When Sc$_{4}$IrCuAl$_{2}$ (space group R$\bar{3}$m) (biaxial ε$_{∥}$ = +0.5%, (0001) plane) is calculated with DFT-PBEsol, the N(E) within ~0.2 eV of E$_{F}$ is 0.611 states/eV per atom. When LiAs (space group P4/mmm) is calculated with DFT (LDA), the N(E) within ~0.2 eV of E$_{F}$ is 0.245 states/eV per atom and the average Fermi velocity is 13.60 10⁵ m/s. When MoGeSi (space group I4mm) (-0.75% uniaxial strain along [001]) is calculated with DFT-PBE, the computed band gap is 0.00 eV. We ran Stillinger-Weber (force field) on ordered CdS$_{0.1}$Se$_{0.9}$ (space group Cm) and found that its V/N is 27.4 Å³ per atom. When Fe$_{5}$Co$_{3}$Pd$_{2}$ (space group P4/mmm) is calculated with PET-OMat-S (machine-learned potential), the polycrystalline shear modulus in the Voigt-Reuss-Hill approximation is 70.57 GPa, the Young's modulus E in the Hill approximation is 185.7 GPa, the elastic constant C$_{11}$ is 233.8 GPa, the elastic constant C$_{12}$ is 114.3 GPa, the elastic constant C$_{13}$ is 147.6 GPa and the elastic constant C$_{33}$ is 229.7 GPa. We ran DFT-PBEsol on Suzuki-type Li6MgCl8 (space group Fm-3m) and found that its V/N is 17.7 Å³ per atom. We ran DFT-PBE on In2GaAlO6 (space group P-6m2) (-1.5% biaxial strain in the (0001) plane) and found that its a-axis length is 3.279 Å, its lattice parameter c is 12.28 Å, its mass density is 6.132 g/cm3, its mean distance to the closest neighbouring atom is 1.980 Å, its minimum distance from O to its nearest neighbors is 1.893 Å and its maximum first-shell bond length around oxygen is 2.195 Å. When Ti$_{3}$C$_{2}$Si MAX phase (uniaxial strain ε = -0.5% along [1$\bar{1}$00]) is calculated with DFT (r2SCAN), the average transverse strain is 0.100 %. When InGa$_{3}$Se$_{3}$S (space group P3m1) (uniaxial strain ε = +1% along [0001]) is calculated with r2SCAN+rVV10, the V/N is 25.2 Å³ per atom. We ran DFT (r2SCAN) on K$_{2}$SnGeBr$_{6}$ (space group Pm) and found that its mean first-shell distance at the Br site is 2.590 Å. We ran DFT (r2SCAN) on RbOH (space group P2$_{1}$/m) (biaxial ε$_{∥}$ = +0.75%, (010) plane) and found that its m$_{e}$* is 0.44 m_0. We ran PET-OMat-S+D3(BJ) (machine-learned potential) on Na$_{2}$CaOF$_{2}$ (space group P4/mmm) (biaxial ε$_{∥}$ = +1%, (001) plane) and found that its ΔE vs. the undeformed cell is 1.031 meV/atom and its mean in-plane stress (negative in compression) is 0.989 GPa. When Ti2AlN (space group P63/mmc) is calculated with DFT-PBE, the elastic constant C$_{33}$ is 289.7 GPa and the elastic constant C$_{44}$ is 127.8 GPa. We ran GFN1-xTB (tight binding) on cubic InAs (space group F$\bar{4}$3m) (uniaxial strain ε = +0.75% along [111]) (remark: without LO-TO splitting) and found that its ω$_{max}$(Γ) is 227 cm^-1. Measurements on unstrained InAs (F-43m) find a highest zone-centre phonon of 216.3 cm⁻¹ (Raman line scan). When PbHgS$_{2}$ (space group P$\bar{4}$m2) is calculated with DFT (r2SCAN), the V/N is 30.6 Å³ per atom. When ScInN2 (space group C2/m) (+0.75% biaxial strain in the (001) plane) is calculated with DFT (LDA), the maximum first-shell bond length around nitrogen is 2.324 Å and the ε$_{zz}$ (z normal to the (001) plane) is -0.476 %.